{"compound": "roquesite (InCuS2)", "system": "(1 1 0) face, 9.9 Å thick film", "method": "SevenNet-l3i5+D3(BJ) (machine-learned potential)", "surface energy [J/m2]": 0.65}
{"compound": "Sb4Se3Te3", "space_group": "Pm", "system": "sheet, 1 layer", "method": "PBE+D3(BJ)", "cleavage energy [J/m2]": 0.43}
{"compound": "CuNb", "space_group": "P63/mmc, hexagonal", "system": "(11-20) face, 4.0 Å thick film", "method": "PBEsol", "mean distance to the nearest neighbour [Å]": 2.435, "distance between the film's outermost nuclei [Å]": 3.223, "shortest distance between two atoms [Å]": 2.331}
{"compound": "Ti2CN", "space_group": "Pmmm, orthorhombic", "system": "zirconium atom occupying a titanium lattice site (next to 6 N), 16.7% Zr-doped", "method": "PBEsol", "lattice constant a [Å]": 3.057, "lattice constant b [Å]": 4.319, "lattice constant c [Å]": 9.148, "mean distance from the doped site to its 6 nearest neighbours [Å]": 2.191, "change in volume per atom [%]": 4.955}
{"compound": "VTaC2", "space_group": "R-3m, rhombohedral", "method": "PET-OMat-S (machine-learned potential)", "formation energy [eV/atom]": -0.52}
{"compound": "Si2CN4", "space_group": "Aea2", "system": "(100) surface, 11.1 Å film", "method": "PBE", "surface energy [J/m2]": 1.21}
{"compound": "WSTe", "space_group": "P63mc, hexagonal", "system": "nanosheet, 2-layer stack", "method": "PBE+D3(BJ)", "cleavage energy [J/m2]": 0.82}
{"compound": "rutile HfO2", "space_group": "P42/mnm, tetragonal", "system": "(1 0 0) face, 7.3 Å thick film", "method": "PBE", "electron affinity [eV]": 3.80, "experimental value": "HfO2 (phase not stated): electron affinity = 2.7 eV"}
{"compound": "BiSbTe3", "space_group": "C2/m, monoclinic", "method": "PBE+D3(BJ)", "lattice constant a [Å]": 7.498, "lattice constant b [Å]": 4.326, "lattice constant c [Å]": 20.21, "density [g/cm³]": 7.285, "mean distance to the nearest neighbour [Å]": 3.066, "mean distance from Te to its 3 nearest neighbours [Å]": 3.090}
{"compound": "TiSiO4", "space_group": "Cmmm, orthorhombic", "system": "fluorine atom occupying an oxygen lattice site (next to 1 Si and 2 Ti), 12.5% F-doped", "method": "PBE", "remark": "doubtful", "net spin moment of the cell [μB]": 1, "largest spin moment on one atom [μB]": 0.527}
{"compound": "orthorhombic MgSiN2", "method": "PBEsol", "density [g/cm³]": 3.132, "mean distance to the nearest neighbour [Å]": 1.827, "lattice constant a [Å]": 5.277, "lattice constant b [Å]": 6.470, "lattice constant c [Å]": 4.994, "mean distance from Si to its 4 nearest neighbours [Å]": 1.753, "experimental value": "density = 3.12 g/cm³ (X-ray density, X-ray powder diffraction), a = 5.282, b = 6.459, c = 4.986 Å (293 K, powder XRD, on the paper's own axes)"}
{"compound": "Hf3C2N", "system": "slab model of the (001) surface, thickness ≈ 14 Å", "method": "LDA (VWN)", "density of states within about 0.2 eV of the Fermi level [states/eV per atom]": 0.164}
{"compound": "ordered Ta0.75Nb0.25S2", "system": "nanosheet", "method": "r2SCAN", "density of states within about 0.4 eV of the Fermi level [states/eV per atom]": 0.564, "highest zone-centre vibration of the computed cell [cm⁻¹]": 398.3}
{"compound": "alpha-quartz SiO2", "system": "(0001) face, 10.9 Å thick film", "method": "HSEsol", "theoretical band gap [eV]": 5.34, "experimental value": "bulk SiO2 (quartz, P3121): band gap = 9.0 eV (approximate)"}
{"compound": "CdPd5As", "space_group": "P4/mmm, tetragonal", "system": "zinc atom occupying a palladium lattice site (12-fold site), 10% Zn-doped", "method": "r2SCAN", "density of states within about 0.4 eV of the Fermi level [states/eV per atom]": 0.256}
{"compound": "wurtzite AlAs", "space_group": "P63mc", "method": "HSE06@PBE", "theoretical band gap [eV]": 2.40, "experimental value": "AlAs (cubic, F-43m): band gap = 2.16 eV (indirect)"}
{"compound": "ordered NbS0.75Se1.25", "space_group": "P3m1, trigonal", "method": "r²SCAN+rVV10", "remark": "doubtful", "density of states within about 0.4 eV of the Fermi level [states/eV per atom]": 0.689}
{"compound": "NiFe", "space_group": "Fmmm", "system": "Cu substituting for Ni (next to 7 Fe and 5 Ni), 25% Cu", "method": "PBEsol", "lattice constant a [Å]": 4.969, "lattice constant b [Å]": 6.988, "lattice constant c [Å]": 10.04, "mean distance from the doped site to its 12 nearest neighbours [Å]": 2.486, "change in volume per atom [%]": 0.840}
{"compound": "Al2Se3", "space_group": "Cc", "system": "(010) surface, 13.4 Å film", "method": "PBEsol", "surface energy [J/m2]": 0.42}
{"compound": "Ga3InSe3S", "space_group": "P3m1, trigonal", "system": "neutral gallium vacancy (next to 1 Ga and 3 Se), 32 atoms per supercell, pure elements as reference", "method": "PBE+D3(BJ)", "formation energy [eV]": 2.32}
{"compound": "ThCr2Si2-type Ru2BaAs2", "space_group": "I4/mmm, tetragonal", "system": "neutral interstitial barium, 25 atoms per supercell, pure elements as reference", "method": "PBE", "formation energy [eV]": 3.95}
{"compound": "GaIn2AlSe4", "system": "nanosheet", "method": "AM05", "hole mass (harmonic mean over directions) [m_e]": 2.914}
{"compound": "CoPtNi", "space_group": "I4mm", "method": "PET-OMat-S (machine-learned potential)", "lowest optical phonon at the zone centre (negative if imaginary) [cm⁻¹]": 130.7}
{"compound": "orthorhombic NiGe", "space_group": "Pnma, orthorhombic", "method": "LDA", "remark": "doubtful: it includes the strain energy of another functional's geometry", "formation energy [eV/atom]": -0.38}